DFT results

ordered GaP0.25As0.75 (space group Amm2); HSE06; calculated lowest direct band-gap energy E_dir 1.481 eV; vs measured: GaP0.25As0.75 (alloy, F-43m): band gap 1.72 eV (film, photoluminescence)
Pb2TeSeO6 (space group Pm), -3% uniaxial strain along [010], other dimensions held; PBE0@PBE; calculated lowest direct band-gap energy E_dir 4.391 eV
MgHgSe2 (space group R3m), +1% biaxial strain in the (10-10) plane; LDA (remark: doubtful: the gap is so narrow that the bands may be crossed or inverted); calculated lowest direct band-gap energy E_dir 0.135 eV
Mg2O3Zn (space group P-6m2), biaxially strained by +1% in the (0001) plane; HSE06@PBE; calculated lowest direct band-gap energy E_dir 4.259 eV
ordered Mg0.5Zn0.5O (space group P3m1), at p = 8 GPa; GW (G0W0@PBE); calculated lowest direct band-gap energy E_dir 3.683 eV; vs measured: Mg0.5Zn0.5O (alloy, P63mc): band gap 4.5 eV (film)
SnSi2C3 (space group Cm), -1.5% biaxial strain in the (001) plane; r2SCAN; calculated lowest direct band-gap energy E_dir 1.509 eV
GeSi5 (space group C2/m), ε_[010] = +2%, uniaxial; PBEsol; calculated lowest direct band-gap energy E_dir 0.522 eV
HfSiO4 (space group F-43m), on the lattice of TiSiO4; B3LYP; calculated lowest direct band-gap energy E_dir 6.716 eV